DFT results

[GGA-PBEsol] monoclinic SnCdCu₂Se₃Te in Cm, #8: calculated bandgap = 0.00 eV
[GW (G0W0 from r2SCAN)] tetragonal PtTl₂Br₂Cl₄ in I4/mmm, #139: calculated bandgap = 3.16 eV
[HSE] monoclinic Y₄GaInN₆ in Cm, #8: calculated bandgap = 2.06 eV
[HSE06+D3(BJ)] orthorhombic InSbSe₃ in Cmc2₁, #36, uniaxially strained by -3% along [100]: calculated bandgap = 0.93 eV; vs observed: unstrained InSbSe3 (Pnma): band gap 0.92 eV (optical measurement)
[LDA (VWN)] hexagonal AlAu₂ in P6̄2m, #189: calculated bandgap = 0.00 eV; vs observed: AlAu2 (phase not stated): band gap 0 eV (metallic, no gap)
[r²SCAN] tetragonal ZnMg₅O₆ in P4/mmm, #123, +2% biaxial strain parallel to (001): calculated bandgap = 3.56 eV
[GW (G0W0 from LDA)] Mg2Si2P3As in C2: calculated bandgap = 1.87 eV
[GAM] tetragonal GaAl₃P₂N₂ in I4/mmm, #139: calculated bandgap = 0.00 eV
[evGW0@r2SCAN] K2PtS2 in Cmc21: calculated bandgap = 2.96 eV
[r²SCAN] trigonal InAl₃P₃Bi in P3m1, #156, under an applied pressure of 3 GPa (remark: doubtful: the gap is so narrow that the bands may be crossed or inverted): calculated bandgap = 0.04 eV
[r²SCAN] chalcopyrite silver indium sulfide in I4̄2d, #122: calculated bandgap = 0.81 eV; vs observed: band gap 1.87 eV (300 K)
[HSE] tetragonal PbZrBa₂O₆ in I4/m, #87: calculated bandgap = 3.70 eV
[rSCAN] cubic cesium cadmium chloride, +1.5% biaxial strain parallel to (001): calculated bandgap = 2.18 eV; vs observed: unstrained CsCdCl3 (P63/mmc): optical gap 4.75 eV (optical absorption)
[HISS] TiCo2Al3 in P4/mmm: calculated bandgap = 0.00 eV
[HISS] Cs2KCdF6 in C2/m: calculated bandgap = 0.00 eV
[HSE] cubic Rb₂AsAgCl₆ in Fm3̄m, #225, at the lattice parameters of Rb₂ScAgCl₆: calculated bandgap = 2.20 eV
[r2SCAN+D3(BJ)] trigonal MoW₃S₄Te₄ in P3m1, #156, -1% biaxial strain parallel to (0001): calculated bandgap = 0.00 eV
[HSE] cubic InPtCd in F4̄3m, #216: calculated bandgap = 0.00 eV
[r²SCAN] GaIn2As2Sb in P3m1: calculated bandgap = 0.00 eV
[DSH] monoclinic ZnMgSeTe in Cc, #9: calculated bandgap = 3.20 eV
[GGA-PBEsol] tetragonal Cs₂SiCl₅I in I4mm, #107: calculated bandgap = 2.08 eV
[HSE] orthorhombic PdSi₂ in Pnnm, #58: calculated bandgap = 0.00 eV
[r²SCAN] Pt3ZrS5Te3 in P3m1: calculated bandgap = 0.00 eV
[GGA-PBEsol] Cu2Ga2SO3 in Cm, on the lattice of Cu2In2SO3: calculated bandgap = 0.29 eV